Simulation summary

Cd2Al2O5 in Ima2 was studied in SevenNet-l3i5 (machine-learned potential), where its lowest Γ-point phonon frequency excluding acoustic modes (imaginary reported as negative) equals -76.61 1/cm. Within GGA-PBEsol, fluorite-type strontium fluoride is found to have a theoretical bandgap energy of 6.90 eV. delafossite copper aluminum oxide in R-3m ((10-10) biaxial strain, ε = +2%) was studied in GGA-PBEsol (remark: without LO-TO splitting), where its highest optical phonon frequency at Γ equals 711 1/cm. As measured, unstrained CuAlO2 (delafossite, R-3m) has a highest zone-centre phonon of 767 cm⁻¹ (powder, Raman spectroscopy). Within HSE, Zr2PdAu3 in P4mm is found to have an elastic stiffness c33 of 316.1 GPa, an elastic stiffness c44 of 68.65 GPa and a Poisson's ratio from the Hill-averaged bulk and shear moduli of 0.329. Within MACE-MPA-0 (machine-learned potential), Ni3Si in Pm-3m (+4.5% shear strain between [110] and [001]) (remark: without LO-TO splitting) is found to have a highest optical phonon frequency at Γ of 311 1/cm. Within r²SCAN, VFeP in P63/mmc is found to have a formation energy from the elements of -0.34 eV/atom. Within PET-OMat-S (machine-learned potential), Ta3W2Ti in P4/mmm is found to have a K0 of 189 GPa. Within rMGGAC, HgGa2Se2Te2 in C2 is found to have an electron effective mass m* of 0.22 m0. SnSi3CGe3 in Pmm2 was studied in HSE, where its electron effective mass m* equals 0.27 m0. Within OFR2, FrAgCuPo2 in I-4m2 is found to have a density of states within about 0.2 eV of the Fermi energy of 0.432 states/eV per atom. MgPtSi in F-43m was studied in HSE12, where its K0 equals 123 GPa. Within PET-OMAD-S (machine-learned potential), CaMg2NSb in P4/mmm is found to have a lowest Γ-point phonon frequency excluding acoustic modes (imaginary reported as negative) of 52.65 1/cm. MgRh5 in R32 (at 12 GPa) was studied in r²SCAN (remark: without LO-TO splitting), where its highest optical phonon frequency at Γ equals 356 1/cm. Within HISS, La3Te2S in P-3m1 (at 4 GPa) is found to have a theoretical bandgap energy of 0.00 eV. Within r²SCAN, ScVN2 in R-3m is found to have a density of states within about 0.2 eV of the Fermi energy of 0.455 states/eV per atom, an average vF of 3.452 10⁵ m/s, a direction-averaged ωp of 4.112 eV, a Drude plasma frequency for light polarized in the basal plane of 4.524 eV, a c-axis Drude plasma frequency of 3.129 eV and a direction-averaged ρλ of 11.53 10⁻¹⁶ Ω m². Within SG4, TaPt2 in Cmcm (applied [001]–[100] shear of +3%) is found to have a density of states within about 0.2 eV of the Fermi energy of 0.446 states/eV per atom, an elastic strain energy of 5.029 meV per atom and a shearing stress of 3.415 GPa.